First-principles data

HSE06 hybrid DFT run on Ga₂PAs (space group P3m1) finished: theoretical VBM–CBM gap = 1.96 eV; vs experiment: Ga2PAs (alloy, F-43m): band gap = 2.0 eV (300 K)
EAM (force field) run on beta-CoAl finished: bulk modulus B0 = 131 GPa; vs experiment: bulk modulus = 162 GPa
rVV10 run on Ge₂SSe (space group Pmn2₁) finished: bulk modulus B0 = 29 GPa
LAK run on Zr₂Ga (space group I4/mcm) finished: electronic density of states near the Fermi level (within about 0.2 eV) = 0.930 states/eV per atom
DFT (PBEsol) run on In2AlN3 (space group Immm), on the lattice of Sc2AlN3 finished: bulk modulus B0 = 288 GPa
CHGNet 0.3.0 (machine-learned potential) run on Co₅Ni (space group P2/m), -0.75% (001) biaxial strain finished: strain energy = 1.068 meV per atom, mean in-plane normal stress in the tension-positive convention = -2.052 GPa
PBE0@PBE run on W2S3Se (space group P3m1), -2.4% biaxial strain in the (0001) plane finished: theoretical Eg^dir = 3.120 eV
DFT-LDA run on zinc-blende GaP, +2% axial strain in the [110] direction finished: mean atomic volume = 20.1 Å^3/atom; vs experiment: unstrained GaP (F-43m): volume = 20.24 Å³/atom (diffraction)
Stillinger-Weber (force field) run on 18R-ZnS (space group R3m) finished: mean atomic volume = 19.7 Å^3/atom; vs experiment: ZnS (P63mc): volume = 19.81 Å³/atom (diffraction)
r2SCAN meta-GGA run on cubic CdS (space group F4̄3m), under 1 GPa finished: hole effective mass mh* harmonically averaged over directions = 0.330 m_0; vs experiment: CdS (phase not stated) at ambient pressure: hole mass = 0.8 m_e (weighted average)
DFT (PBEsol) run on Li₃Pd (space group I4/mmm) finished: electronic density of states near the Fermi level (within about 0.2 eV) = 0.290 states/eV per atom, isotropic shear modulus μ (Hill approximation) = 10.76 GPa, Hill Young's modulus EH = 29.56 GPa, elastic stiffness constant C11 = 57.76 GPa, elastic stiffness constant C12 = 21.24 GPa, elastic stiffness constant C13 = 38.89 GPa
DFT (PBEsol) run on NbMo (space group Cmmm) finished: electronic density of states near the Fermi level (within about 0.2 eV) = 0.606 states/eV per atom, mean Fermi velocity ⟨vF⟩ = 7.885 10⁵ m/s, total energy with respect to the P2/m structure = -14.70 meV per atom
DFT (PBEsol) run on MoN (space group P6₃/mmc) (remark: doubtful: it includes the strain energy of another functional's geometry) finished: ΔEf = -0.62 eV/atom; vs experiment: MoN (phase not stated): formation enthalpy = -70 kJ/mol, or -0.363 eV/atom
revTPSS run on CsBa₂AsCl₂ (space group P6̄m2) (remark: doubtful) finished: hole effective mass mh* harmonically averaged over directions = 1.424 m_0
DFT (PBEsol) run on fcc Co (remark: doubtful) finished: longitudinal wave velocity of the polycrystalline aggregate = 6.623 km s⁻¹, vt (polycrystal) = 3.572 km s⁻¹, elastic-constant Debye temperature TD = 544.2 K; vs experiment: Debye temperature = 410 K (cubic); Co (P63/mmc): transverse speed of sound = 3000 m/s; Co (fcc + hcp): longitudinal speed of sound = 5.749 km/s (polycrystal, cast, mixed 33% fcc and 67% hcp)
DFT (PBE) run on PtSb₂ (space group Pa3̄), at the lattice parameters of AuSb₂ (remark: doubtful) finished: electronic density of states near the Fermi level (within about 0.4 eV) = 0.258 states/eV per atom
SCAN run on TiSiC₂ (space group P6₃mc), under biaxial strain of +1.6% in the (112̄0) plane, other dimensions fixed finished: me* = 0.72 m_0
DFT (PBEsol) run on InGaAl₂P₄ (space group P3m1), P3m1 ordering, 30% unlike pairs finished: theoretical density = 3.493 g/cc, mean NN distance = 2.385 angstrom, lattice parameter a = 3.921 angstrom, lattice parameter c = 25.87 angstrom
DFT (PBEsol) run on RbLiS (space group P6₃/mmc) finished: bulk modulus B0 = 28 GPa
PET-OMat-S (machine-learned potential) run on CdZn₂S₂Te (space group P3m1), -1% (112̄0) biaxial strain finished: strain energy = 1.407 meV per atom, mean in-plane normal stress in the tension-positive convention = -0.905 GPa
DFT (PBEsol) run on β-LiAl (space group Fd-3m), at 5 GPa finished: electronic density of states near the Fermi level (within about 0.2 eV) = 0.169 states/eV per atom, mean Fermi velocity ⟨vF⟩ = 5.421 10⁵ m/s
PET-MAD-S 1.6 (machine-learned potential) run on wurtzite ZnO, uniaxially strained by +2% along [112̄0], zero transverse strain finished: lowest zone-centre optic mode frequency (negative when imaginary) = 93.92 cm⁻¹
r2SCAN meta-GGA run on MnCoPd₃Ni₃ (space group P4̄m2) finished: magnetic moment per atom = 1.15 μB per atom
PBE+D3(BJ) run on Al₃Ga₃N₄As₂ (space group Amm2) finished: theoretical density = 4.643 g/cc, mean NN distance = 2.022 angstrom, lattice parameter a = 4.047 angstrom, b = 3.202 angstrom, lattice parameter c = 27.38 angstrom, avg. NN distance at the As site (5 neighbors) = 2.743 angstrom